First-principles data

Within r2SCAN, Zn2Pt2SnO8 [Cmc2_1] is found to have an aa component of the lattice thermal conductivity tensor at 300 K (BTE with r2SCAN force constants) of 14.86 W/m-K, a b-axis lattice thermal conductivity at 300 K from the Boltzmann transport equation with r2SCAN of 11.97 W/m-K, a κ_L along c at 300 K (r2SCAN-BTE) of 5.20 W/m-K, a mean free path above which phonons carry half of the heat at 300 K (Boltzmann transport, r²SCAN) of 80.9 nm, an isotropic average of the lattice thermal conductivity tensor at 300 K without isotopic disorder (phonon Boltzmann equation, r2SCAN meta-GGA) of 10.82 W/m-K and a r2SCAN BTE 4ph share of heat-carrying phonon scattering at T = 300 K of 7.2 %.
Within r2SCAN+rVV10, AgMg2AlSe4 [I-42m] is found to have an aa component of the lattice thermal conductivity tensor at 300 K (BTE with r2SCAN force constants) of 2.66 W/m-K, a b-axis lattice thermal conductivity at 300 K from the Boltzmann transport equation with r2SCAN of 2.66 W/m-K, a κ_L along c at 300 K (r2SCAN-BTE) of 2.50 W/m-K, a mean free path above which phonons carry half of the heat at 300 K (Boltzmann transport, r²SCAN) of 66.9 nm, an isotropic average of the lattice thermal conductivity tensor at 300 K without isotopic disorder (phonon Boltzmann equation, r2SCAN meta-GGA) of 2.64 W/m-K and a r2SCAN BTE 4ph share of heat-carrying phonon scattering at T = 300 K of 24.6 %.
CuIn3P2Te2 [P-4m2] was studied in r2SCAN+rVV10, where its aa component of the lattice thermal conductivity tensor at 300 K (BTE with r2SCAN force constants) equals 12.46 W/m-K, its b-axis lattice thermal conductivity at 300 K from the Boltzmann transport equation with r2SCAN equals 12.46 W/m-K, its κ_L along c at 300 K (r2SCAN-BTE) equals 7.88 W/m-K, its mean free path above which phonons carry half of the heat at 300 K (Boltzmann transport, r²SCAN) equals 102.4 nm, its isotropic average of the lattice thermal conductivity tensor at 300 K without isotopic disorder (phonon Boltzmann equation, r2SCAN meta-GGA) equals 11.08 W/m-K and its r2SCAN BTE 4ph share of heat-carrying phonon scattering at T = 300 K equals 19.0 %.
Within r2SCAN, Cd2OTe [I-42d] (remark: without scattering by electrons) is found to have an aa component of the lattice thermal conductivity tensor at 300 K (BTE with r2SCAN force constants) of 2.43 W/m-K, a b-axis lattice thermal conductivity at 300 K from the Boltzmann transport equation with r2SCAN of 2.43 W/m-K, a κ_L along c at 300 K (r2SCAN-BTE) of 2.34 W/m-K, an isotropic average of the lattice thermal conductivity tensor at 300 K without isotopic disorder (phonon Boltzmann equation, r2SCAN meta-GGA) of 2.43 W/m-K and a r2SCAN-BTE phonon thermal conductivity at 300 K, maximised over all directions of 2.43 W/m-K.
LiMoO2 [P-1] was studied in r2SCAN, where its aa component of the lattice thermal conductivity tensor at 300 K (BTE with r2SCAN force constants) equals 4.77 W/m-K, its b-axis lattice thermal conductivity at 300 K from the Boltzmann transport equation with r2SCAN equals 11.96 W/m-K, its κ_L along c at 300 K (r2SCAN-BTE) equals 9.82 W/m-K, its mean free path above which phonons carry half of the heat at 300 K (Boltzmann transport, r²SCAN) equals 31.4 nm, its isotropic average of the lattice thermal conductivity tensor at 300 K without isotopic disorder (phonon Boltzmann equation, r2SCAN meta-GGA) equals 8.64 W/m-K and its r2SCAN BTE 4ph share of heat-carrying phonon scattering at T = 300 K equals 15.0 %.
ordered Mg0.5Zn0.5O [I4_1/amd] was studied in r2SCAN, where its aa component of the lattice thermal conductivity tensor at 300 K (BTE with r2SCAN force constants) equals 14.98 W/m-K, its b-axis lattice thermal conductivity at 300 K from the Boltzmann transport equation with r2SCAN equals 14.98 W/m-K, its κ_L along c at 300 K (r2SCAN-BTE) equals 14.20 W/m-K, its mean free path above which phonons carry half of the heat at 300 K (Boltzmann transport, r²SCAN) equals 313.3 nm, its isotropic average of the lattice thermal conductivity tensor at 300 K without isotopic disorder (phonon Boltzmann equation, r2SCAN meta-GGA) equals 14.90 W/m-K and its r2SCAN BTE 4ph share of heat-carrying phonon scattering at T = 300 K equals 10.3 %.
As measured, In0.25Ga0.75N (alloy, P63mc) has a thermal conductivity of 2.8 W/(m K) (film, 608 nm, 295 K, time-domain thermoreflectance). InGa3N4 [Pmn21] was studied in r2SCAN, where its aa component of the lattice thermal conductivity tensor at 300 K (BTE with r2SCAN force constants) equals 76.75 W/m-K, its b-axis lattice thermal conductivity at 300 K from the Boltzmann transport equation with r2SCAN equals 67.63 W/m-K, its κ_L along c at 300 K (r2SCAN-BTE) equals 82.39 W/m-K, its mean free path above which phonons carry half of the heat at 300 K (Boltzmann transport, r²SCAN) equals 392.5 nm, its isotropic average of the lattice thermal conductivity tensor at 300 K without isotopic disorder (phonon Boltzmann equation, r2SCAN meta-GGA) equals 82.77 W/m-K and its r2SCAN BTE 4ph share of heat-carrying phonon scattering at T = 300 K equals 4.0 %.
Within r2SCAN, pyrochlore La2Sn2O7 is found to have an aa component of the lattice thermal conductivity tensor at 300 K (BTE with r2SCAN force constants) of 7.41 W/m-K, a b-axis lattice thermal conductivity at 300 K from the Boltzmann transport equation with r2SCAN of 7.41 W/m-K, a κ_L along c at 300 K (r2SCAN-BTE) of 7.41 W/m-K, a mean free path above which phonons carry half of the heat at 300 K (Boltzmann transport, r²SCAN) of 125.2 nm, an isotropic average of the lattice thermal conductivity tensor at 300 K without isotopic disorder (phonon Boltzmann equation, r2SCAN meta-GGA) of 7.43 W/m-K and a r2SCAN BTE 4ph share of heat-carrying phonon scattering at T = 300 K of 5.6 %.
HgCd3Se4 [P63mc] was studied in r2SCAN+rVV10, where its aa component of the lattice thermal conductivity tensor at 300 K (BTE with r2SCAN force constants) equals 1.10 W/m-K, its b-axis lattice thermal conductivity at 300 K from the Boltzmann transport equation with r2SCAN equals 1.10 W/m-K, its κ_L along c at 300 K (r2SCAN-BTE) equals 1.34 W/m-K, its mean free path above which phonons carry half of the heat at 300 K (Boltzmann transport, r²SCAN) equals 9.1 nm, its isotropic average of the lattice thermal conductivity tensor at 300 K without isotopic disorder (phonon Boltzmann equation, r2SCAN meta-GGA) equals 1.19 W/m-K and its r2SCAN+rVV10 four-phonon scattering fraction for heat-carrying modes at 300 K equals 41 %.
ordered Cu2Cd0.5Zn0.5SnS4 [P-42m] was studied in r2SCAN, where its aa component of the lattice thermal conductivity tensor at 300 K (BTE with r2SCAN force constants) equals 7.41 W/m-K, its b-axis lattice thermal conductivity at 300 K from the Boltzmann transport equation with r2SCAN equals 7.41 W/m-K, its κ_L along c at 300 K (r2SCAN-BTE) equals 5.84 W/m-K, its mean free path above which phonons carry half of the heat at 300 K (Boltzmann transport, r²SCAN) equals 176.9 nm, its isotropic average of the lattice thermal conductivity tensor at 300 K without isotopic disorder (phonon Boltzmann equation, r2SCAN meta-GGA) equals 6.99 W/m-K and its r2SCAN BTE 4ph share of heat-carrying phonon scattering at T = 300 K equals 19.8 %.
Within r2SCAN, ScSbO4 [P2/c] is found to have an aa component of the lattice thermal conductivity tensor at 300 K (BTE with r2SCAN force constants) of 14.98 W/m-K, a b-axis lattice thermal conductivity at 300 K from the Boltzmann transport equation with r2SCAN of 14.57 W/m-K, a κ_L along c at 300 K (r2SCAN-BTE) of 18.04 W/m-K, a mean free path above which phonons carry half of the heat at 300 K (Boltzmann transport, r²SCAN) of 58.9 nm, an isotropic average of the lattice thermal conductivity tensor at 300 K without isotopic disorder (phonon Boltzmann equation, r2SCAN meta-GGA) of 15.92 W/m-K and a r2SCAN BTE 4ph share of heat-carrying phonon scattering at T = 300 K of 2.0 %.
Tb4Ga2O9 [P2_1/c] was studied in r2SCAN, where its aa component of the lattice thermal conductivity tensor at 300 K (BTE with r2SCAN force constants) equals 2.85 W/m-K, its b-axis lattice thermal conductivity at 300 K from the Boltzmann transport equation with r2SCAN equals 2.53 W/m-K, its κ_L along c at 300 K (r2SCAN-BTE) equals 2.50 W/m-K, its mean free path above which phonons carry half of the heat at 300 K (Boltzmann transport, r²SCAN) equals 52.4 nm, its isotropic average of the lattice thermal conductivity tensor at 300 K without isotopic disorder (phonon Boltzmann equation, r2SCAN meta-GGA) equals 2.58 W/m-K and its r2SCAN BTE 4ph share of heat-carrying phonon scattering at T = 300 K equals 9.0 %.
CuAl3Sb2Te2 [P-4m2] was studied in r2SCAN, where its aa component of the lattice thermal conductivity tensor at 300 K (BTE with r2SCAN force constants) equals 16.07 W/m-K, its b-axis lattice thermal conductivity at 300 K from the Boltzmann transport equation with r2SCAN equals 16.07 W/m-K, its κ_L along c at 300 K (r2SCAN-BTE) equals 8.64 W/m-K, its mean free path above which phonons carry half of the heat at 300 K (Boltzmann transport, r²SCAN) equals 121.1 nm, its isotropic average of the lattice thermal conductivity tensor at 300 K without isotopic disorder (phonon Boltzmann equation, r2SCAN meta-GGA) equals 14.01 W/m-K and its r2SCAN BTE 4ph share of heat-carrying phonon scattering at T = 300 K equals 17.0 %.
Within r2SCAN, ZnCo3S4 [P3m1] (remark: without scattering by spins) is found to have an aa component of the lattice thermal conductivity tensor at 300 K (BTE with r2SCAN force constants) of 38.77 W/m-K, a b-axis lattice thermal conductivity at 300 K from the Boltzmann transport equation with r2SCAN of 38.77 W/m-K, a κ_L along c at 300 K (r2SCAN-BTE) of 33.20 W/m-K, an isotropic average of the lattice thermal conductivity tensor at 300 K without isotopic disorder (phonon Boltzmann equation, r2SCAN meta-GGA) of 38.39 W/m-K and a r2SCAN-BTE phonon thermal conductivity at 300 K, maximised over all directions of 38.77 W/m-K.
ZnCo2O4 [R3m] was studied in r2SCAN (remark: without scattering by electrons or spins), where its aa component of the lattice thermal conductivity tensor at 300 K (BTE with r2SCAN force constants) equals 21.23 W/m-K, its b-axis lattice thermal conductivity at 300 K from the Boltzmann transport equation with r2SCAN equals 21.23 W/m-K, its κ_L along c at 300 K (r2SCAN-BTE) equals 18.50 W/m-K, its isotropic average of the lattice thermal conductivity tensor at 300 K without isotopic disorder (phonon Boltzmann equation, r2SCAN meta-GGA) equals 20.66 W/m-K and its r2SCAN-BTE phonon thermal conductivity at 300 K, maximised over all directions equals 21.23 W/m-K.
Within r2SCAN, In2SiO5 [Pnnm] is found to have an aa component of the lattice thermal conductivity tensor at 300 K (BTE with r2SCAN force constants) of 4.64 W/m-K, a b-axis lattice thermal conductivity at 300 K from the Boltzmann transport equation with r2SCAN of 7.03 W/m-K, a κ_L along c at 300 K (r2SCAN-BTE) of 7.40 W/m-K, a mean free path above which phonons carry half of the heat at 300 K (Boltzmann transport, r²SCAN) of 62.2 nm, an isotropic average of the lattice thermal conductivity tensor at 300 K without isotopic disorder (phonon Boltzmann equation, r2SCAN meta-GGA) of 6.39 W/m-K and a r2SCAN BTE 4ph share of heat-carrying phonon scattering at T = 300 K of 7.2 %.
Within r2SCAN, Li4Ba3As4 [Immm] is found to have an aa component of the lattice thermal conductivity tensor at 300 K (BTE with r2SCAN force constants) of 1.91 W/m-K, a b-axis lattice thermal conductivity at 300 K from the Boltzmann transport equation with r2SCAN of 1.52 W/m-K, a κ_L along c at 300 K (r2SCAN-BTE) of 1.04 W/m-K, a mean free path above which phonons carry half of the heat at 300 K (Boltzmann transport, r²SCAN) of 17.0 nm, an isotropic average of the lattice thermal conductivity tensor at 300 K without isotopic disorder (phonon Boltzmann equation, r2SCAN meta-GGA) of 1.50 W/m-K and a r2SCAN BTE 4ph share of heat-carrying phonon scattering at T = 300 K of 11.1 %.
CuHg2AlS4 [I-4] was studied in r2SCAN, where its aa component of the lattice thermal conductivity tensor at 300 K (BTE with r2SCAN force constants) equals 0.91 W/m-K, its b-axis lattice thermal conductivity at 300 K from the Boltzmann transport equation with r2SCAN equals 0.91 W/m-K, its κ_L along c at 300 K (r2SCAN-BTE) equals 0.83 W/m-K, its mean free path above which phonons carry half of the heat at 300 K (Boltzmann transport, r²SCAN) equals 35.4 nm, its isotropic average of the lattice thermal conductivity tensor at 300 K without isotopic disorder (phonon Boltzmann equation, r2SCAN meta-GGA) equals 0.88 W/m-K and its r2SCAN BTE 4ph share of heat-carrying phonon scattering at T = 300 K equals 38.8 %.
RbBaSb [Pnma] was studied in r2SCAN, where its aa component of the lattice thermal conductivity tensor at 300 K (BTE with r2SCAN force constants) equals 0.56 W/m-K, its b-axis lattice thermal conductivity at 300 K from the Boltzmann transport equation with r2SCAN equals 0.59 W/m-K, its κ_L along c at 300 K (r2SCAN-BTE) equals 0.59 W/m-K, its mean free path above which phonons carry half of the heat at 300 K (Boltzmann transport, r²SCAN) equals 3.8 nm, its isotropic average of the lattice thermal conductivity tensor at 300 K without isotopic disorder (phonon Boltzmann equation, r2SCAN meta-GGA) equals 0.58 W/m-K and its r2SCAN BTE 4ph share of heat-carrying phonon scattering at T = 300 K equals 16.0 %.
When GeS (Pnma) is measured, the thermal conductivity is 2 W/(m K) (single crystal, 298 K, approximate). Within r2SCAN+rVV10, orthorhombic GeS is found to have an aa component of the lattice thermal conductivity tensor at 300 K (BTE with r2SCAN force constants) of 1.90 W/m-K, a b-axis lattice thermal conductivity at 300 K from the Boltzmann transport equation with r2SCAN of 11.04 W/m-K, a κ_L along c at 300 K (r2SCAN-BTE) of 4.25 W/m-K, a mean free path above which phonons carry half of the heat at 300 K (Boltzmann transport, r²SCAN) of 24.4 nm, an isotropic average of the lattice thermal conductivity tensor at 300 K without isotopic disorder (phonon Boltzmann equation, r2SCAN meta-GGA) of 6.04 W/m-K and a r2SCAN BTE 4ph share of heat-carrying phonon scattering at T = 300 K of 8.0 %.
AsS2 [P2_1] was studied in r2SCAN+rVV10, where its aa component of the lattice thermal conductivity tensor at 300 K (BTE with r2SCAN force constants) equals 1.68 W/m-K, its b-axis lattice thermal conductivity at 300 K from the Boltzmann transport equation with r2SCAN equals 1.21 W/m-K, its κ_L along c at 300 K (r2SCAN-BTE) equals 1.93 W/m-K, its mean free path above which phonons carry half of the heat at 300 K (Boltzmann transport, r²SCAN) equals 25.2 nm, its isotropic average of the lattice thermal conductivity tensor at 300 K without isotopic disorder (phonon Boltzmann equation, r2SCAN meta-GGA) equals 1.69 W/m-K and its r2SCAN BTE 4ph share of heat-carrying phonon scattering at T = 300 K equals 6.2 %.
SiTeS [P21/c] was studied in r2SCAN+rVV10, where its aa component of the lattice thermal conductivity tensor at 300 K (BTE with r2SCAN force constants) equals 1.02 W/m-K, its b-axis lattice thermal conductivity at 300 K from the Boltzmann transport equation with r2SCAN equals 1.70 W/m-K, its κ_L along c at 300 K (r2SCAN-BTE) equals 3.20 W/m-K, its mean free path above which phonons carry half of the heat at 300 K (Boltzmann transport, r²SCAN) equals 22.8 nm, its isotropic average of the lattice thermal conductivity tensor at 300 K without isotopic disorder (phonon Boltzmann equation, r2SCAN meta-GGA) equals 1.95 W/m-K and its r2SCAN BTE 4ph share of heat-carrying phonon scattering at T = 300 K equals 15.5 %.
Within r2SCAN, AlAsO4 [I-4] is found to have an aa component of the lattice thermal conductivity tensor at 300 K (BTE with r2SCAN force constants) of 8.22 W/m-K, a b-axis lattice thermal conductivity at 300 K from the Boltzmann transport equation with r2SCAN of 8.22 W/m-K, a κ_L along c at 300 K (r2SCAN-BTE) of 5.60 W/m-K, a mean free path above which phonons carry half of the heat at 300 K (Boltzmann transport, r²SCAN) of 14.1 nm, an isotropic average of the lattice thermal conductivity tensor at 300 K without isotopic disorder (phonon Boltzmann equation, r2SCAN meta-GGA) of 7.35 W/m-K and a r2SCAN BTE 4ph share of heat-carrying phonon scattering at T = 300 K of 43.4 %.
Cs2CuVTe3S [P-1] was studied in r2SCAN, where its aa component of the lattice thermal conductivity tensor at 300 K (BTE with r2SCAN force constants) equals 0.40 W/m-K, its b-axis lattice thermal conductivity at 300 K from the Boltzmann transport equation with r2SCAN equals 0.21 W/m-K, its κ_L along c at 300 K (r2SCAN-BTE) equals 0.16 W/m-K, its mean free path above which phonons carry half of the heat at 300 K (Boltzmann transport, r²SCAN) equals 3.3 nm, its isotropic average of the lattice thermal conductivity tensor at 300 K without isotopic disorder (phonon Boltzmann equation, r2SCAN meta-GGA) equals 0.25 W/m-K and its r2SCAN BTE 4ph share of heat-carrying phonon scattering at T = 300 K equals 19.1 %.